compound, space group, system, method, remark, cell volume per atom [Å3/atom], lab value
La2Te2S, R-3m, -, HSE06+D3, -, 35.7, -
orthorhombic C2Cl4N3P, "Cmcm, orthorhombic", under biaxial strain of -1.5% in the (010) plane, r2SCAN+D3(BJ), -, 18.9, -
rhombohedral BaSc2FeO6, "R-3, rhombohedral", -, CHGNet 0.3.0 (machine-learned potential), -, 14.3, -
Sc4Ir3, R-3m, -, PET-OMat-S (machine-learned potential), -, 18.9, -
rhombohedral In2B2Al3As7, "R3m, rhombohedral", under biaxial strain of -3% in the (0001) plane, GFN1-xTB (tight binding), -, 19.6, -
Ti3NbC2N2, R-3m, at 9 GPa, DFT (PBEsol), -, 9.6, -
monoclinic WHfSiGe3, "C2, monoclinic", -, r2SCAN meta-GGA, -, 16.0, -
orthorhombic CdMgSe2, "Cmc2_1, orthorhombic", -, r2SCAN meta-GGA, -, 25.7, -
orthorhombic Ti3Mo5, "Imm2, orthorhombic", -, HISS, -, 15.6, -
orthorhombic Ba3GeAlSn2, "Imm2, orthorhombic", under uniaxial strain of -4.5% in the [100] direction, DFT (PBEsol), -, 32.7, -
monoclinic MoSe2, "C2/m, monoclinic", P = 1.5 GPa, DFT-LDA, -, 19.1, -
triclinic Pt3ZnPbSb, "P1, triclinic", -, DFT (PBEsol), -, 19.3, -
tetragonal La2Ir3RhGe4, "P-4m2, tetragonal", P = 20 GPa, DFT-LDA, -, 16.3, -
tetragonal Ta3Pb, "I-42m, tetragonal", under biaxial strain of -1.5% in the (110) plane, r2SCAN meta-GGA, -, 19.6, -
orthorhombic ScCoBC, "Pmc2_1, orthorhombic", -, HSE06 hybrid DFT, -, 10.9, -
tetragonal V2MoGe2, "P4/mbm, tetragonal", under biaxial strain of +2% in the (110) plane, DFT (PBEsol), -, 14.5, -
orthorhombic TaZr2SiGe, "Pmc2_1, orthorhombic", -, r2SCAN meta-GGA, -, 18.0, -
monoclinic C16H6S6, "C2/c, monoclinic", P = 6 GPa, rVV10, -, 10.4, "C16H6S6 (C2/c) at ambient pressure: volume = 12.73 Å³/atom (160 K, diffraction)"
rhombohedral Co4NiCu3, "R-3m, rhombohedral", under biaxial strain of +1% in the (10-10) plane, PET-OMat-S (machine-learned potential), -, 11.3, -
rutile NbO2, -, -, DFT (PBEsol), -, 11.6, NbO2 (I41/a): volume = 11.72 Å³/atom (diffraction)
monoclinic Ti4MoWSe2Te10, "Cm, monoclinic", -, r2SCAN+rVV10, -, 26.1, -
tetragonal FeRh3Ni3, "I4mm, tetragonal", -, PET-OMat-S (machine-learned potential), -, 12.4, -
orthorhombic ZrV2S, "Cmcm, orthorhombic", -, BEEF-vdW, -, 14.9, -
trigonal LiTlTiF6, "P312, trigonal", under biaxial strain of -1.5% in the (0001) plane, DFT (PBEsol), -, 15.4, -
tetragonal Cs2NaSbO4, "I-4, tetragonal", P = 2 GPa, DFT (PBEsol), -, 20.2, -
trigonal ZnCd5S2Te4, "P3m1, trigonal", -, DFT (PBEsol), -, 29.9, -
C6H12Bi2O8, P-1, -, r2SCAN+D3(BJ), -, 11.5, -
monoclinic V10Ru, "C2/m, monoclinic", -, PET-OMat-S (machine-learned potential), -, 13.4, -
tetragonal UNiGa5, "P4/mmm, tetragonal", -, PET-OMat-S (machine-learned potential), not the ground state, 17.5, volume = 17.32 Å³/atom (diffraction)
trigonal VSn2Se6, "P-31m, trigonal", -, DFT-LDA, not the ground state; doubtful, 22.6, -
trigonal AlIn5As6, "P31m, trigonal", -, DFT (PBEsol), -, 27.2, -
trigonal CdGeTeO6, "P-31m, trigonal", under biaxial strain of -1.5% in the (0001) plane, rev-vdW-DF2, -, 12.6, -